Simulation summary

MACE-MPA-0 (machine-learned potential) predicts that Y3Se2S2 in C2/m has a minimum optical phonon frequency ω_min at the Γ point (imaginary modes negative) of 80.12 cm⁻¹. DFT (PBEsol) gives ZnSe in P42/mnm (+0.75% biaxial strain in the (100) plane) a volume of 24 Å^3/atom. Experiment gives unstrained ZnSe (F-43m) a volume of 22.55 Å³/atom (diffraction). DFT (PBEsol) predicts that Cd2Pb in Fm-3m (on the lattice of Mg2Pb) (remark: without LO-TO splitting) has a highest Γ-point phonon frequency of 107 cm⁻¹. PET-OMat-S (machine-learned potential) gives TiTa2Ge6 in C222 a B_0 of 139 GPa. LDA+SOC predicts that Ru3Ni in P4/mmm has a density of states N(E) averaged over approximately E_F ± 0.2 eV of 1.332 states/eV per atom. HSE06 hybrid DFT predicts that Cd3Zn2Se3Te2 in R3m has a calculated VBM–CBM gap of 0.0 eV. r²SCAN+D3(BJ) predicts that C7H5BrSe2 in P2_1 has a ΔH_f of 0.1 eV/atom. DFT (PBEsol) predicts that K2NaTa3O9 in P-3m1 (-2.4% biaxial strain in the (0001) plane) has a calculated minimum direct energy gap of 2.425 eV.